DFT results

r2SCAN+U+rVV10 gives Rb3Fe2Cl8 (Amm2) a cell volume per atom of 29.6 Å^3/atom. DFT-r2SCAN predicts that NaAl(AsO4)F (C2/c) has a cell volume per atom of 11.1 Å^3/atom. Experimentally, it has a volume of 10.93 Å³/atom (diffraction). DFT-r2SCAN gives Cu3Ga4AlO12 (R3) a crystallographic density Dx of 6.05 g/cc and a cohesive energy of the solid of 4.66 eV/atom. DFT-PBE predicts that KBiTi2O6 (I4mm) has a total magnetic moment per atom of 0.00 Bohr magnetons per atom. r2SCAN+U predicts that MgMnAl2O6 (R3) has a cell volume per atom of 9.0 Å^3/atom. DFT-r2SCAN gives TaBO4 (I41/amd) a formation enthalpy of -2.93 eV/atom. r2SCAN+rVV10 gives Ba3AsI3 (I4132) a formation enthalpy of -1.88 eV/atom. DFT-r2SCAN predicts that CaNi4Mn3O12 (Im-3) has a crystallographic density Dx of 5.61 g/cc, an energy relative to competing phases of 144 meV atom⁻¹, a cohesive energy of the solid of 4.88 eV/atom and a DOS at EF of 0.14 per eV per atom.